Computed values

When Ho3Mg8 [R-3m, no. 166] is calculated with r2SCAN+rVV10, the mean ε2 of the transitions between bands from 800 to 2500 nm is 37.9, the mean absorption of a small sphere in water from 700 to 1350 nm is 5.2 μm² per μm³ and the mean absorption of a small sphere in water from 400 to 700 nm is 17.5 μm² per μm³.
When Sc3Te2S2 [C2/m, no. 12] is calculated with Ziman's formula (on r2SCAN's electron-phonon coupling, with PBEsol's spin-orbit correction), the rise of the phonon-limited resistivity with temperature at 300 K in r2SCAN, with any correction for spin-orbit coupling is 0.375 % per K.
When pyrochlore terbium stannate is calculated with DFT-r2SCAN, the electronic permittivity is 4.05, the lowest optical vibration at Γ is 62 cm⁻¹ and the highest vibration at Γ, with the longitudinal shift is 744 cm⁻¹.
We ran DFT-r2SCAN on Hf9Cr4Fe [P6_3/mmc, no. 194] and found that its volume is 19.2 Å³/atom.
When AgMg2AlTe4 [I-42m, no. 121] is calculated with r2SCAN+rVV10, the net moment is 0.00 μB/atom.
We ran DFT-r2SCAN on Mn5Co6Si [Immm, no. 71] and found that its energy of formation is -0.24 eV/atom.
When Ag2ZnSnTe4 [I-4] is calculated with DFT-HSE06, the calculated least direct gap is 0.90 eV, the density is 5.83 g/cm³ and the energy above competing phases is -13 meV/atom.
We ran Boltzmann equation in r2SCAN, with Rh's mass set to 27 on zinc rhodium oxide (ZnRh2O4) [Fd-3m, no. 227] (temperature: 300, mass of: Rh, mass: 27.0) and found that its mean lattice thermal conductivity at 300 K by the Boltzmann equation in r2SCAN, with one element's mass changed is 34.29 W/(m K), its lattice thermal conductivity in its best direction at 300 K by the Boltzmann equation in r2SCAN, with one element's mass changed is 34.29 W/(m K), its lattice thermal conductivity in its worst direction at 300 K by the Boltzmann equation in r2SCAN, with one element's mass changed is 34.29 W/(m K), its ratio of the best direction's lattice thermal conductivity to the worst's at 300 K by the Boltzmann equation in r2SCAN, with one element's mass changed is 1.00, its mean lattice thermal conductivity with one isotope of each element at 300 K by the Boltzmann equation in r2SCAN, with one element's mass changed is 35.00 W/(m K) and its mean width of the phonons, as a share of their frequency, at 300 K by the Boltzmann equation in r2SCAN, with one element's mass changed is 0.75 %.
We ran r2SCAN+D4 on 1T-hafnium ditelluride [P-3m1, no. 164] and found that its volume is 31.5 Å³/atom.
We ran r2SCANh on Tb2HgO4 [C2/m, no. 12] (remark: 4f moments left out) and found that its net moment is 0.00 μB/atom.
When HfZr3N4 [P-3m1] is calculated with revTPSS, the density is 8.85 g/cm³ and the states at Fermi level is 0.10 per eV per atom.
We ran r2SCAN+rVV10 on Sc7Ga2Te2 [Imm2] and found that its redness a* less yellowness b* is -9.3.
When CaThNb2O8 [C2, no. 5] is calculated with DFT-r2SCAN, the lattice thermal conductivity in its best direction at 300 K by the Boltzmann equation in r2SCAN is 3.49 W/(m K).
When La2CuAu2 [C2/m, no. 12] is calculated with r2SCAN, with independent particles, the film's extinction coefficient k at 193 nm is 1.87 and the film's refractive index n at 193 nm is 1.42.
When ZrSnSe4 [P-3m1, no. 164] (wavelength: 780, thickness: 2000, diameter: 20, bias: 3, gap: HSE06, bands: semilocal) is calculated with a photodiode's simulation (drift-diffusion, with HSE06's gap and AMSET on r2SCAN's bands) (remark: for evenly absorbed light, since the calculation absorbs none), the photodiode bandwidth is 2.47 GHz and the saturation current density is 874.5 A/cm².
When GaMoF6 [R-3, no. 148] is calculated with HSE06 with independent particles, the Abbe number on HSE06's bands is 74.8, the electronic permittivity by independent particles on HSE06's bands is 2.32 and the absorption coefficient at 193 nm on HSE06's bands is 0.293 per μm.
When CaMg2As2(10-11) surface [P-3m1, no. 164] is calculated with r2SCAN+rVV10, the surface energy is 0.71 J/m2.
When BiCo2O6 [P42/mnm] is calculated with DFT-r2SCAN, the largest atomic moment is 1.22 μB, the magnetisation is 0.35 T, the size of the spin polarisation at Fermi level is 6 % and the lead of parallel spins over the best other order is 28 meV per magnetic atom.
When Tm4Mo4O11 [Pbam, no. 55] is calculated with r2SCANh, the volume is 12.1 Å³/atom. Experiment gives it a volume of 12.32 Å³/atom (293 K, diffraction).
We ran DFT-HSE06 on Ba2CaTeO6 [Fm-3m, no. 225] and found that its calculated least direct gap is 5.28 eV.
We ran DFT-r2SCAN on TiMoB2 [Amm2, no. 38] and found that its shear modulus is 226 GPa and its Young's modulus is 533 GPa.
When Ba5Ga2Bi [I4/mcm, no. 140] is calculated with Meep, on r2SCAN, the wire-grid extinction ratio at 365 nm is 21.4 dB and the wire-grid transmittance at 365 nm is 65 %.
When SrNiIn4 [Cmcm, no. 63] is calculated with isotropic Eliashberg theory in r2SCAN, the superconducting temperature by isotropic Eliashberg theory in r2SCAN, with any correction for spin-orbit coupling is 0.0 K.
We ran r2SCAN, from the Fermi surface on Rh4SnSb [Cmcm, no. 63] and found that its mean plasma frequency is 3.06 eV.
When Cu2CdSiSe4 [I-42m, no. 121] is calculated with DD-RSH-CAM with spin-orbit coupling, the calculated band gap is 1.94 eV.
When Ag5Zn4Al [P4/mmm] is calculated with DFT-r2SCAN, the energy of formation is -0.03 eV/atom.
We ran DFT-r2SCAN on NaZn2GaSe4 [I-42m] and found that its shear modulus is 18 GPa and its Young's modulus is 47 GPa.
We ran DFT-r2SCAN on Ta3Nb7 [C2/m, no. 12] and found that its energy of formation is 0.00 eV/atom.
We ran the Boltzmann equation for a metal (on r2SCAN's electron-phonon coupling, with PBEsol's spin-orbit correction) on InZr4Te8 [R-3m, no. 166] and found that its mean free path of electrons at 300 K in r2SCAN, with any correction for spin-orbit coupling is 4.0 nm, its phonon-limited resistivity at 300 K is 136.43 μΩ cm, its resistivity at 300 K of a square wire 8 nm wide in r2SCAN, with any correction for spin-orbit coupling is 122.4 μΩ cm, its Drude lifetime of the electrons at 300 K in r2SCAN, with any correction for spin-orbit coupling is 10.3 fs, its ratio of the highest to the lowest resistivity by direction in r2SCAN, with any correction for spin-orbit coupling is 10.92 and its phonon-limited resistivity at 300 K along the best direction in r2SCAN, with any correction for spin-orbit coupling is 95.12 μΩ cm.
We ran DFT-r2SCAN on In3Se4 [P-3m1, no. 164] and found that its net moment is 0.00 μB/atom.
We ran HSE06+D3 on GeIBr [P-3m1, no. 164] and found that its net moment is 0.00 μB/atom.
When ilmenite-type magnesium titanate is calculated with DFT-r2SCAN, the lattice thermal conductivity along a at 300 K by the Boltzmann equation in r2SCAN is 12.29 W/(m K), the lattice thermal conductivity along b at 300 K by the Boltzmann equation in r2SCAN is 12.29 W/(m K), the lattice thermal conductivity along c at 300 K by the Boltzmann equation in r2SCAN is 11.35 W/(m K), the free path beyond which half of the heat is carried at 300 K by the Boltzmann equation in r2SCAN is 47.9 nm, the mean lattice thermal conductivity with one isotope of each element at 300 K by the Boltzmann equation in r2SCAN is 12.11 W/(m K) and the share of the heat-carrying phonons' scattering that is by four-phonon collisions at 300 K by the Boltzmann equation in r2SCAN is 4.3 %. Experiment gives it a thermal conductivity of 6.7 W/(m K) (ceramic, 298 K, 1.7% porosity).